DFT results

fcc platinum by PET-OMat-S (machine-learned potential) => cell volume per atom 16 Å³/atom; vs experiment: volume = 15.09 Å³/atom (diffraction)
bismuth sulfobromide (P2$_{1}$/m) by r2SCAN+D3(BJ) => cell volume per atom 30 Å³/atom; vs experiment: BiSBr (Pnma): volume = 26.00 Å³/atom (diffraction)
Cu4SnBi (F-43m) by HISS => cell volume per atom 17 Å³/atom
B1 magnesium selenide, -2% biaxial strain parallel to (001) by PET-OMAD-S (machine-learned potential) => cell volume per atom 20 Å³/atom
Ni$_{3}$In$_{2}$Ag (P6/mmm) by MACE-MPA-0 (machine-learned potential) => cell volume per atom 17 Å³/atom
Hf$_{2}$TiS$_{6}$ (R$\bar{3}$) by HSE06+D3(BJ) => cell volume per atom 20 Å³/atom
TlSiTe$_{3}$ (P$\bar{3}$1m) by rVV10 => cell volume per atom 33 Å³/atom
Ga3AlPSb3 (Cm), +2% biaxial strain in the (010) plane by DFT (PBEsol) => cell volume per atom 27 Å³/atom
Zn2SnTeSe3 (Cm) by DFT (PBEsol) => cell volume per atom 26 Å³/atom
HfNiP (P$\bar{6}$m2) by DFT (r2SCAN) => cell volume per atom 14 Å³/atom
Ga2 S1 Se1 Te1 (Cc, no. 9) by DFT (LDA) => cell volume per atom 26 Å³/atom
Nb$_{3}$Zn (Pm$\bar{3}$m) by PET-OMat-S (machine-learned potential) => cell volume per atom 17 Å³/atom